First-principles data

CsMnAsO4 (Pnma) | DFT (r2SCAN) | magnetic moment per atom: 0.00 Bohr magnetons per atom
In2GaAlP4 (R3m), ε_[11-20] = +1.2%, uniaxial | DFT-PBE | hole effective mass m_h* harmonically averaged over directions: 0.186 m_e | strain-induced change in total energy: 1.016 meV/atom | uniaxial tensile stress (negative in compression): 1.172 GPa
Sr3TlMnO6 (C2/c) | PBE+U | magnetic moment per atom: 0.36 Bohr magnetons per atom
TaMo (Cmmm) | DFT-PBE | near-Fermi-level density of states (DOS, window half-width ≈ 0.2 eV): 0.719 states/eV per atom | average Fermi velocity: 6.545 10⁵ m/s
Pd3Ni3In2Sb2 (Pmm2) | PET-OMat-S (machine-learned potential) (remark: without LO-TO splitting) | highest-frequency Γ mode without LO–TO splitting: 274 cm⁻¹
rock-salt NbC (Fm-3m) | DFT-PBEsol | near-Fermi-level density of states (DOS, window half-width ≈ 0.2 eV): 0.359 states/eV per atom | average Fermi velocity: 8.180 10⁵ m/s | Drude ħω_p (rms average over x, y and z): 7.596 eV | orientation-averaged ρλ product: 7.046 10⁻¹⁶ Ω m²
MgZn2S2Se (P3m1), under biaxial strain of +3% in the (0001) plane | HSE06@PBE | theoretical electronic band gap: 2.51 eV
Ti2S3Se, two-dimensional (2D) nanosheet, +2% uniaxial strain along the shortest lattice vector | DFT (LDA) | strain-induced change in total energy: 2.662 meV/atom | uniaxial stress (tension positive): 1.487 N/m
SnGeTe2 (Pm) | hybrid DFT (HSE06) (remark: doubtful: the step to a band edge, which was taken from another method's bands, may not hold here) | theoretical minimum direct band gap: 0.529 eV
wolframite-type ScTaO4 (P2/c), under biaxial strain of -3% in the (001) plane | hybrid DFT (HSE06) | theoretical minimum direct band gap: 5.809 eV
WSSe, sheet | DFT-PBEsol | hole effective mass m_h* harmonically averaged over directions: 0.432 m_e
demicheleite-(I) (BiSI) (Pnma), -4.5% uniaxial strain along [100] | r²SCAN+D3(BJ) | theoretical electronic band gap: 2.03 eV [measured: unstrained BiSI (Pnma): band gap 1.59 eV]
ZrHf4N5 (I4/m) | optB88-vdW | average volume per atom: 11.9 Å3/atom
CoWP (Pnma), under biaxial strain of +1.2% in the (001) plane | DFT-PBE | longest Co bond length in the first coordination shell: 2.348 angstrom | lattice strain Δd/d_0 of the (001) planes: -0.946 %
MgO (P42/mnm) | DFT-PBEsol | crystal density: 2.697 g/cc | mean nearest-neighbour distance: 1.954 angstrom | unit-cell parameter a: 5.506 angstrom | c lattice constant: 3.275 angstrom | minimum Mg–neighbor distance d_min: 1.954 angstrom [measured: MgO (periclase, Fm-3m): density 3.57 g/cm³ (ceramic, 298 K)]
Mg2CdZnO4 (P3m1) | DFT (LDA) | formation enthalpy: -2.02 eV per atom
Fe2MnAlO6 (P4/mmm), under an applied pressure of 8 GPa | DFT-PBEsol | near-Fermi-level density of states (DOS, window half-width ≈ 0.2 eV): 0.786 states/eV per atom | spin polarization around the Fermi energy: -40.87 % | largest local magnetic moment (spin contribution): 3.646 Bohr magnetons
Ge2BiSb3Te8 (Cm), ε_[010] = +1.5%, uniaxial | DFT-PBEsol | longest Sb bond length in the first coordination shell: 3.250 angstrom | strain averaged over the two transverse directions: -0.471 %
La2RuAlO6 (P4/mmm) | DFT-PBEsol | formation enthalpy: -2.73 eV per atom
face-centered cubic Pt | GFN1-xTB (tight binding) | average volume per atom: 17.3 Å3/atom [measured: volume 15.08 Å³/atom (diffraction)]
PdFeGaAl (P4mm) | SevenNet-l3i5 (machine-learned potential) | average volume per atom: 13.2 Å3/atom
Mo3SnSe8 (Pmm2) | DFT-PBE | near-Fermi-level density of states (DOS, window half-width ≈ 0.4 eV): 0.258 states/eV per atom
Ba2LaFe3O9 (P-3m1), under an applied pressure of 5 GPa | DFT (LDA) | relative volume variation: -2.416 %
RuNi5Cu (P-6m2) | SevenNet-l3i5 (machine-learned potential) | average volume per atom: 11.5 Å3/atom
CoZn2O3 (Cmc21), spins ferromagnetic | revTPSS | magnetic moment per atom: 0.50 Bohr magnetons per atom
GeO2 (C2/c), under biaxial strain of -0.5% in the (001) plane | DFT-PBEsol (remark: doubtful) | hole effective mass m_h* harmonically averaged over directions: 5.411 m_e
MgGa2SiO6 (P-6m2), under an applied pressure of 3 GPa | DFT-PBE | average volume per atom: 10.2 Å3/atom
PbFe2TiO6 (R3), in the unit cell of PbFe2SnO6 | DFT-PBE | magnetic moment per atom: 0.00 Bohr magnetons per atom
AuAg3In3Ga (Amm2), -3% biaxial (010) strain at constant perpendicular cell length | PET-OMat-S (machine-learned potential) | strain-induced change in total energy: 18.22 meV/atom | ⟨σ_∥⟩ (tension positive): -5.205 GPa
ScAlO3 (Pm-3m) | DFT (LDA) (remark: without LO-TO splitting) | highest-frequency Γ mode without LO–TO splitting: 914 cm⁻¹
TiSi3C3Sn (P3m1) | rev-vdW-DF2 | average volume per atom: 13.4 Å3/atom
Ga2GeSiO7 (Cm) | SCAN | electron effective mass: 0.33 m_e